{"compound": "cubic BaTiO3", "space_group": "Pm-3m", "method": "optB88-vdW", "Voigt–Reuss–Hill shear modulus [GPa]": 111.3, "modulus of elasticity (Hill average) [GPa]": 274.0, "c11 [GPa]": 295.3, "c12 [GPa]": 106.4, "c44 [GPa]": 124.3, "lab value": "Young's modulus 120 GPa (cubic, ceramic, above Tc), C11 214 GPa (cubic), C12 140 GPa (cubic), C44 108 GPa (cubic, single crystal, paraelectric phase); BaTiO3 (tetragonal, P4mm): shear modulus 67 GPa (polycrystal, 293 K)"}
{"compound": "CuTaS3", "space_group": "Pnma", "method": "WC", "theoretical band gap E_g [eV]": 0.43, "lab value": "optical gap 1.0 eV (roughly, at an unstated temperature, by diffuse reflectance, on a powder)"}
{"compound": "NiCu3", "space_group": "C2/m, #12", "method": "PBE", "theoretical band gap E_g [eV]": 0.00, "lab value": "Cu0.75Ni0.25 (alloy, Fm-3m): band gap 0 eV (metallic, no gap)"}
{"compound": "HfPtSe3Te", "system": "2D sheet, biaxial in-plane strain ε = +1.6%", "method": "r²SCAN", "remark": "doubtful", "E_vac − E_CBM [eV]": 4.62}
{"compound": "TiSi2O6", "space_group": "C2, #5", "method": "HSEsol", "theoretical band gap E_g [eV]": 5.91}
{"compound": "In2AsSb", "space_group": "P4/mmm", "method": "PBEsol", "theoretical band gap E_g [eV]": 0.00, "lab value": "InAs0.50Sb0.50 (alloy, zinc blende, F-43m): band gap 0.11 eV (film, 5 K, magneto-infrared transmission)"}
{"compound": "BaPbTi2O6", "space_group": "Amm2, #38", "system": "P = 3 GPa", "method": "PBEsol", "theoretical minimum direct band gap [eV]": 2.276}
{"compound": "TaWN2", "space_group": "Imm2, #44", "system": "+6.75% shear deformation between [100] and [001]", "method": "PBE", "density of states N(E) averaged over approximately E_F ± 0.2 eV [states/eV per atom]": 0.358, "Fermi velocity averaged over the Fermi surface [10⁵ m/s]": 5.268, "E_strain [meV per atom]": 34.00, "tangential stress [GPa]": 15.07}
{"compound": "TaNbO5", "space_group": "I4mm", "method": "PBE", "remark": "doubtful", "harmonic average of the effective mass of holes over crystal directions [m_e]": 1.518}
{"compound": "CaPb3I8", "system": "2D sheet, biaxial in-plane strain ε = +3%", "method": "RPBE", "remark": "without LO-TO splitting", "highest phonon wavenumber at q = 0 (without LO–TO splitting) [cm⁻¹]": 146}
{"compound": "CdZnSSe", "space_group": "R3m, #160", "method": "PBEsol", "formation energy [eV/atom]": -0.66}
{"compound": "Sr2RuFeO6", "space_group": "Fm-3m", "method": "PBEsol", "remark": "doubtful", "B_0 [GPa]": 125}